Simulation summary

compound & symmetry & case & method & remark & result & lab value \\
\hline
huebnerite manganese tungstate & - & - & PBE+D3 & D3 may have made this false & electronic permittivity 8.52 & electronic permittivity 5.48 (monoclinic wolframite-type, single crystal, along b, 10 K, polarized infrared reflectivity) \\
monoclinic germanium phosphide & #12 & - & HSE06+D3 & - & calculated least direct gap 0.83 eV & band gap 0.9 eV \\
Cs2CuCl4 & Pnma & - & HSEsol & - & formation energy -1.56 eV per atom & - \\
trigonal CaZn$_{2}$P$_{2}$ & #164 & - & r2SCAN+rVV10 & - & formation energy -0.84 eV per atom & - \\
rock salt barium oxide & #225 & - & HSEsol & - & lattice constant a 5.474 Å & a = 5.523 Å (face-centred cubic) \\
orthorhombic Cs$_{2}$ZnSn$_{3}$Se$_{8}$ & #19 & - & LAK & - & lattice constant a 7.986 Å; lattice constant b 13.039 Å; lattice constant c 18.911 Å & a = 7.815, b = 12.653, c = 18.375 Å (293 K, diffraction, on the paper's own axes) \\
orthorhombic EuGa$_{2}$Se$_{4}$ & #70 & - & HSEsol & - & spin moment of Eu 6.94 μB & - \\
β-strontium cyanamide & - & - & GGA-PBEsol & - & volume 16.9 Å³ per atom & volume 17.12 Å³/atom (293 K, diffraction) \\
monoclinic sodium nickel oxide & - & - & vdW-DF2 & - & bulk modulus 102 GPa & bulk modulus 119.6 GPa (monoclinic Jahn-Teller distorted layered, 290 K, high-pressure neutron powder diffraction) \\
B1 strontium sulfide & - & - & r2SCAN-L & without LO-TO splitting & highest zone-center phonon 188 cm⁻¹ & zone-centre TO phonon 194 cm⁻¹ (NaCl type) \\
rhombohedral zinc germanate & - & structure from r2SCAN relaxation & r2SCAN0 & - & calculated band gap 5.14 eV & band gap 4.4 eV (powder, diffuse reflectance) \\
double perovskite barium magnesium tungstate & - & - & r2SCANh & without LO-TO splitting & highest zone-center phonon 827 cm⁻¹ & highest zone-centre phonon 817 cm⁻¹ (ordered perovskite, nu1 mode of WO6 octahedron, Raman) \\
lorándite TlAsS$_{2}$ & - & - & SCAN & - & lattice constant a 6.176 Å; lattice constant b 11.447 Å; lattice constant c 12.513 Å; cell angle β 104.80 degrees & - \\
rhombohedral LAO & #167 & - & BLYP & - & isotropic shear modulus 98.4 GPa; isotropic Young's modulus 248 GPa; isotropic Poisson's ratio 0.258; elastic constant C11 315 GPa; elastic constant C12 110 GPa; elastic constant C13 86.4 GPa & C11 337 GPa (Brillouin scattering and ultrasound), C12 151 GPa (Brillouin scattering and ultrasound), C13 93 GPa (Brillouin scattering and ultrasound) \\
trigonal antimony triiodide & - & cell and ions relaxed in r2SCAN+rVV10 & G0W0 from r2SCAN & - & calculated least direct gap 3.00 eV & band gap 2.3 eV \\
olivine-type Mg$_{2}$GeSe$_{4}$ & - & - & r2SCAN+rVV10 & - & cohesive energy 3.63 eV per atom & - \\
orthorhombic cadmium antimonide & #61 & - & HSEsol & - & formation energy -0.08 eV per atom & formation enthalpy -14.4 kJ/mol (298 K) \\
monoclinic Li$_{2}$In$_{2}$GeSe$_{6}$ & #9 & - & vdW-DF3-opt2 & - & calculated least direct gap 1.08 eV & band gap 2.3 eV (powder) \\
anatase titanium dioxide & - & - & vdW-DF3-opt2 & - & volume 11.4 Å³ per atom & volume 12.01 Å³/atom (diffraction) \\
rhombohedral Li$_{3}$Al$_{2}$ & #166 & - & rev-vdW-DF2 & - & formation energy -0.20 eV per atom & - \\
CePO4 & P21/c & - & RPBE & - & lattice constant a 6.553 Å; lattice constant b 7.194 Å; lattice constant c 8.359 Å; cell angle β 125.19 degrees & b = 7.016 Å (diffraction, on the paper's own axes) \\
tetragonal lanthanum copper oxytelluride & #129 & - & SCAN & - & lattice constant a 4.160 Å; lattice constant c 9.332 Å & a = 4.181, c = 9.342 Å (Rietveld refinement of powder diffraction) \\
brucite magnesium hydroxide & #164 & - & GGA-PBEsol & of the electrons alone, at long wavelengths & refractive index 1.65; birefringence 0.0126 & refractive index 1.566 (brucite, single crystal, at 589 nm, mean of principal indices), size of the birefringence 0.02 (brucite, single crystal, at 589 nm) \\
C15 ZrCr2 & Fd-3m & - & optB86b-vdW & - & magnetic moment 0.00 μB per atom & - \\
cubic double perovskite barium zinc tungstate & - & structure relaxed with r2SCAN+D4 & r²SCAN & - & electronic permittivity 4.57 & - \\
triclinic Cs$_{2}$In$_{2}$(Te$_{4}$O$_{10}$)(TeO$_{3}$)$_{2}$ & #2 & - & PBE0 & - & volume 18.9 Å³ per atom & volume 17.95 Å³/atom (298 K, diffraction) \\
hexagonal Hg$_{3}$AsS$_{4}$Br & #186 & - & r2SCAN0 & - & calculated least direct gap 3.53 eV & - \\
hexagonal Lu$_{5}$Ge$_{3}$ & #193 & - & BEEF-vdW, with its ensemble's spread & - & formation energy -0.74 eV per atom & formation enthalpy -744.8 kJ/mol (298.15 K) \\
rock salt lead(II) sulfide & - & cell and ions relaxed in r2SCAN+rVV10 & PBEsol-1/2 & - & calculated band gap 1.80 eV & band gap 0.4 eV (298 K) \\
IrGe & Pnma & - & GGA-PBEsol & - & formation energy -0.33 eV per atom & formation enthalpy -66.21 kJ/mol (direct synthesis calorimetry) \\
cubic Laves phase HfMo$_{2}$ & - & - & optB88-vdW & - & lattice constant a 7.557 Å & a = 7.56 Å (C15 Cu2Mg type) \\
hematite (iron(III) oxide) & - & - & PET-OMat, Reuss's bound at 300 K, on a structure that the potential relaxed and DFT didn't & - & bulk modulus 179 GPa & bulk modulus 207 GPa (corundum type (alpha), single crystal, single-crystal XRD compression) \\